{"formula": "YTiO3I", "sg": "C2/m, No. 12", "xc": "DFT-HSE06", "computed band gap [eV]": 2.97}
{"formula": "Cs2LiRhI6", "sg": "P-3m1, No. 164", "xc": "DFT-HSE06", "computed band gap [eV]": 2.00}
{"formula": "cubic scandium(III) fluoride", "xc": "DFT-r2SCAN", "computed band gap [eV]": 6.98}
{"formula": "KVO3·H2O", "sg": "Pnma", "xc": "DD-r2SCANH", "computed band gap [eV]": 6.59}
{"formula": "Li3CaAlTe2Se2", "sg": "Pnma, No. 62", "xc": "DFT-HSE06", "computed band gap [eV]": 3.22}
{"formula": "Th2COF2", "sg": "P2/m, No. 10", "xc": "DFT-HSE06", "computed band gap [eV]": 2.32}
{"formula": "LaRh6Si4", "sg": "P-6m2, No. 187", "xc": "DFT-r2SCAN", "computed band gap [eV]": 0.00}
{"formula": "MgSnI4", "sg": "C2/m, No. 12", "xc": "vdW-DF-cx", "computed band gap [eV]": 2.00}
{"formula": "Li3Cu5Ge4O12", "sg": "P2/m, No. 10", "xc": "DFT-HSE06", "computed band gap [eV]": 2.65}
{"formula": "rhombohedral potassium metaniobate", "xc": "DFT-HSE06", "computed band gap [eV]": 3.68}
{"formula": "LiCrSi2O6 pyroxene", "sg": "C2/c, No. 15", "xc": "r2SCAN+U", "computed band gap [eV]": 3.71}
{"formula": "MnBrCl", "sg": "C2/m, No. 12", "xc": "r2SCAN+rVV10", "computed band gap [eV]": 2.85}
{"formula": "CsInSiF6", "sg": "F-43m, No. 216", "xc": "DFT-HSE06", "computed band gap [eV]": 5.97}
{"formula": "Ag2SbTeO7", "sg": "Imma, No. 74", "xc": "DFT-r2SCAN", "computed band gap [eV]": 0.00}
{"formula": "LuOAt", "sg": "P4/nmm, No. 129", "xc": "DD-RSH-CAM with spin-orbit coupling", "computed band gap [eV]": 3.09}
{"formula": "LuPt2Si2", "sg": "I4/mmm, No. 139", "xc": "r2SCAN+rVV10", "computed band gap [eV]": 0.00}
{"formula": "Li2PbZnO4", "sg": "I-42m", "xc": "r2SCAN+rVV10", "computed band gap [eV]": 1.16}
{"formula": "NaLuO2", "sg": "C2/c, No. 15", "xc": "DD-r2SCANH with spin-orbit coupling", "computed band gap [eV]": 7.06}
{"formula": "B2 LaMg", "sg": "Pm-3m", "xc": "DFT-PBE", "computed band gap [eV]": 0.00, "measured": "band gap 0 eV (a metal, no gap)"}
{"formula": "LiB4O2N3", "sg": "Fmm2, No. 42", "xc": "DFT-HSE06", "computed band gap [eV]": 2.39}
{"formula": "Sr2Ta2O7", "sg": "Fd-3m", "xc": "DFT-r2SCAN", "computed band gap [eV]": 2.07, "measured": "Sr2Ta2O7 (Cmcm): band gap 4.6 eV"}
{"formula": "LuSc4N5", "sg": "R-3m, No. 166", "xc": "DFT-HSE06", "computed band gap [eV]": 0.86}
{"formula": "β-zirconium chloronitride", "xc": "DD-RSH-CAM with spin-orbit coupling", "computed band gap [eV]": 3.37, "measured": "band gap 2.5 eV"}
{"formula": "Ca3BiBr3", "sg": "Pm-3m, No. 221", "xc": "DFT-HSE06", "computed band gap [eV]": 2.40}